Simulation summary

rock-salt YS (Fm-3m) by DFT (r2SCAN) → cell length a 5.525 angstrom, density ρ 4.764 g/cm^3, average nearest-neighbor distance 2.763 angstrom [observed: a = 5.466 Å (NaCl type), density 4.95 g/cm³ (cubic, theoretical density)]
In2Cu3SnSb3 (Cm), -1.5% [010] uniaxial strain by DFT (r2SCAN) → cell length a 15.38 angstrom, b-axis lattice constant 4.411 angstrom, lattice parameter c 6.429 angstrom, density ρ 7.446 g/cm^3, average nearest-neighbor distance 2.751 angstrom, maximum distance from Cu to its first-shell neighbors 2.976 angstrom
NiCu6 (C2/m), -1.5% [010] uniaxial strain by DFT (r2SCAN) → cell length a 8.347 angstrom, b-axis lattice constant 2.480 angstrom, lattice parameter c 7.622 angstrom, density ρ 9.318 g/cm^3, average nearest-neighbor distance 2.480 angstrom, smallest first-neighbour distance of nickel 2.480 angstrom
Y3SiN (Cmcm), +1% (001) biaxial strain by DFT (r2SCAN) → cell length a 3.754 angstrom, b-axis lattice constant 12.31 angstrom, lattice parameter c 9.215 angstrom, density ρ 4.816 g/cm^3, average nearest-neighbor distance 2.554 angstrom, smallest first-neighbour distance of yttrium 2.417 angstrom
InGa6P7 (I-4m2), -1% biaxial strain in the (110) plane by hybrid DFT (HSE06) → cell length a 3.897 angstrom, lattice parameter c 38.37 angstrom, density ρ 4.275 g/cm^3, average nearest-neighbor distance 2.372 angstrom, smallest first-neighbour distance of gallium 2.357 angstrom, maximum distance from Ga to its first-shell neighbors 2.365 angstrom
Ta2Ir5Co (Amm2) by DFT (r2SCAN) → cell length a 4.417 angstrom, b-axis lattice constant 5.510 angstrom, lattice parameter c 9.505 angstrom, density ρ 19.84 g/cm^3, average nearest-neighbor distance 2.688 angstrom, smallest first-neighbour distance of cobalt 2.680 angstrom
Ta2W3N5 (Amm2), under 5 GPa by DFT (r2SCAN) → cell length a 2.877 angstrom, b-axis lattice constant 2.876 angstrom, lattice parameter c 24.98 angstrom, density ρ 15.80 g/cm^3, average nearest-neighbor distance 2.191 angstrom, smallest first-neighbour distance of tungsten 2.177 angstrom
Ti4PtS10 (C2/m), +2% (001) biaxial strain by r2SCAN+rVV10 → cell length a 29.85 angstrom, b-axis lattice constant 3.518 angstrom, lattice parameter c 5.652 angstrom, density ρ 3.957 g/cm^3, average nearest-neighbor distance 2.413 angstrom, smallest first-neighbour distance of titanium 2.410 angstrom
Li6UO6 (R-3m), +2% (0001) biaxial strain by DFT (r2SCAN) → cell length a 8.535 angstrom, lattice parameter c 7.279 angstrom, density ρ 4.075 g/cm^3, average nearest-neighbor distance 1.970 angstrom, smallest first-neighbour distance of oxygen 1.959 angstrom, maximum distance from O to its first-shell neighbors 2.102 angstrom [observed: unstrained Li6UO6 (R-3m): a = 8.338, c = 7.352 Å (diffraction)]
Pt2PdMn3 (P3m1), non-spin-polarized by DFT (PBEsol) → cell length a 2.637 angstrom, lattice parameter c 12.75 angstrom, density ρ 14.30 g/cm^3, average nearest-neighbor distance 2.507 angstrom
ordered Cd0.5Hg0.5S0.75Se0.25 (Pm), -1.5% (010) biaxial strain by hybrid DFT (HSE06) → cell length a 5.886 angstrom, b-axis lattice constant 4.289 angstrom, lattice parameter c 8.316 angstrom, density ρ 6.338 g/cm^3, average nearest-neighbor distance 2.559 angstrom, smallest first-neighbour distance of cadmium 2.537 angstrom
trigonal Ge2Bi2Te5, -1.6% (0001) biaxial strain by r2SCAN+rVV10 → cell length a 4.236 angstrom, lattice parameter c 17.75 angstrom, density ρ 7.231 g/cm^3, average nearest-neighbor distance 2.994 angstrom, smallest first-neighbour distance of bismuth 3.032 angstrom, maximum distance from Bi to its first-shell neighbors 3.255 angstrom [observed: unstrained Ge2Bi2Te5 (trigonal, P-3m1): a = 4.281, c = 17.265 Å (87 K), density 7.244 g/cm³ (from X-ray cell)]
C8H7SbTe2 (P21) by r2SCAN+D3(BJ) → cell length a 3.798 angstrom, b-axis lattice constant 11.24 angstrom, lattice parameter c 11.88 angstrom, density ρ 3.173 g/cm^3, average nearest-neighbor distance 1.313 angstrom, conventional unit cell angle β 97.69 °
Sc6InGaAl4N12 (Cm) by DFT (r2SCAN) → cell length a 32.41 angstrom, b-axis lattice constant 3.345 angstrom, lattice parameter c 5.807 angstrom, density ρ 3.914 g/cm^3, average nearest-neighbor distance 1.985 angstrom, conventional unit cell angle β 100.2 °
Ge6TeSe3S2 (P1), -1% (001) biaxial strain by DFT (PBEsol) → cell length a 6.710 angstrom, b-axis lattice constant 6.738 angstrom, lattice parameter c 6.860 angstrom, density ρ 5.539 g/cm^3, average nearest-neighbor distance 2.566 angstrom, smallest first-neighbour distance of germanium 2.471 angstrom
VTi2Si3C6 (P3m1), under 8 GPa by DFT (r2SCAN) → cell length a 3.127 angstrom, lattice parameter c 15.64 angstrom, density ρ 3.799 g/cm^3, average nearest-neighbor distance 1.898 angstrom, smallest first-neighbour distance of silicon 1.862 angstrom, maximum distance from Si to its first-shell neighbors 1.897 angstrom